Formation energy: calculated and measured

β-FeMoO4: calculated: r2SCAN+U+rVV10 -1.819 eV/atom; r2SCAN+U -1.842 eV/atom | experiment: -1060 kJ/mol, or -1.831 eV/atom (formation enthalpy, 298 K, Kubaschewski's thermochemical tables); -1060.2 kJ/mol, or -1.8314 eV/atom (formation enthalpy, monoclinic, 298 K)
Th3P4-type Ce3S4: calculated: DFT (PBE) -2.039 eV/atom; r2SCAN meta-GGA -2.404 eV/atom | experiment: -1652.7 kJ/mol, or -2.447 eV/atom (formation enthalpy, cubic, 298 K); -1653.5 kJ/mol, or -2.4482 eV/atom (formation enthalpy, 298 K)
Sr2Si (Pnma): calculated: HSE06+D3 -0.484 eV/atom; PET-OMAD-S (machine-learned potential) -0.399 eV/atom; DFT (PBEsol) -0.393 eV/atom | experiment: -119.1 kJ/mol, or -0.4115 eV/atom (formation enthalpy, powder, 298 K, Knudsen effusion mass spectrometry and weight loss)
BaSiF6 (R-3m): calculated: vdW-DF2 -3.715 eV/atom; r2SCAN meta-GGA -3.841 eV/atom; HSE06 hybrid DFT -3.709 eV/atom; PBE0 -3.72 eV/atom; PET-MAD-S 1.6 (machine-learned potential) -3.864 eV/atom; the RPA on formation and cohesion (on r2SCAN's orbitals) -3.78 eV/atom; r2SCAN0 -3.958 eV/atom; DFT (PBEsol) -3.581 eV/atom | experiment: -705.6 kcal/mol, or -3.825 eV/atom (formation enthalpy, 298 K); -2894 kJ/mol, or -3.749 eV/atom (formation enthalpy, 298 K)